compound	symmetry	case	lab value	theory	remark	result
monoclinic Cu$_{2}$C$_{6}$N$_{5}$H$_{4}$Br	Cc	-	-	r²SCAN+rVV10	-	highest value of the Brillouin figure n⁷p²/(ρv) 1640.5 10⁻⁹ m² s/kg; orientation-averaged dn/dp 44.98 10⁻³ per GPa; highest photoelastic stress coefficient 25 per TPa; highest AO figure of merit for longitudinal acoustic waves 72.38 10⁻¹⁵ s³/kg
monoclinic LiInI	C2/m	-	-	r²SCAN+rVV10, for the best-conducting or the mean polarisation	-	lowest plasmon excitation energy (polarization-averaged or polarized along the best-conducting direction) 3.59 eV
rocksalt hafnium(III) nitride	-	-	HfN (Fm-3m): plasma energy 7.3 eV (film, 295 K, Drude-Lorentz fit to published optical spectra)	GGA-PBEsol	-	ρ$_{ph}$(300 K) along the most conductive axis 11.00 μΩ-cm; maximum-to-minimum directional resistivity ratio 1.00; ρ$_{ph}$(77 K) from Ziman's resistivity formula 1.39 μΩ-cm; phonon-limited temperature coefficient of resistivity α (300 K) 0.42 % per K; Drude scattering time τ at room temperature 5.1 fs; DFT-PBEsol intraband plasma frequency 9.32 eV
BaHgO2	R-3m	-	-	r²SCANh	-	magnetic moment per atom 0.0 Bohr magnetons per atom
BaZnSn	P63/mmc	-	-	GGA-PBEsol	-	ρ$_{ph}$(300 K) along the most conductive axis 51.20 μΩ-cm; maximum-to-minimum directional resistivity ratio 3.94
hexagonal La$_{7}$Lu	P$\bar{6}$m2	-	-	r²SCAN+rVV10	-	mass per unit volume 6.70 g/cm^3; cohesive energy (E$_{coh}$) 4.27 eV per atom; Fermi-level density of states 1.09 per eV per atom
monoclinic bismuth antimonate	P2/c	-	-	r²SCAN	-	incompressibility 131 GPa
tetragonal CuZn$_{2}$GaS$_{4}$	I$\bar{4}$	temperature: 300, bands: hse06, carriers: holes, doping: 19	-	AMSET (r²SCAN's bands fitted to HSE06's, with spin-orbit coupling)	-	Seebeck coefficient calculated with AMSET at room temperature and a hole concentration of 10¹⁹ cm⁻³ 375 uV/K; peak thermoelectric power factor (PF) for holes calculated with AMSET at room temperature 25.8 μW/(cm K²); p-type zT_max at room temperature for an assumed κ$_{lat}$ 0.45
cubic perovskite lead metagermanate	-	-	-	GGA-PBE	-	E$_{f}$ -1.3 eV per atom
Ti3P2H2	R-3m	-	-	r²SCAN	the magnetic order is undecided	maximum local magnetic moment 0.20 μB; saturation magnetization 0.00 T; abs((N_↑ − N_↓)/(N_↑ + N_↓)) at E$_{F}$ 0.0 %; E(lowest non-FM order) − E(FM) -1 meV per magnetic atom
cubic Li$_{2}$PdSi	F$\bar{4}$3m	-	-	linear response in PBEsol	-	electron-phonon coupling constant λ 0.43
tetragonal Tc$_{2}$Al	I4/mmm	-	-	isotropic Eliashberg theory in PBEsol	-	superconducting critical temperature T$_{c}$ from the isotropic Eliashberg equations 0.0 K
YbGaAl	P63mc	-	-	phonons alone in r²SCAN, at 300 K	-	r2SCAN electron mean free path at room temperature 24.3 nm
tetragonal Pa$_{2}$CN	P4/mmm	-	-	phonons alone in PBEsol, at 300 K	-	electron mean free path at room temperature 9.8 nm
LiGaO2	I41/amd	-	-	r²SCAN	-	E$_{f}$ -2.1 eV per atom
RbGeI3	Cc	-	-	r²SCAN+rVV10	-	mass per unit volume 4.57 g/cm^3; ΔE vs. competing phases 14 meV atom⁻¹; cohesive energy (E$_{coh}$) 2.73 eV per atom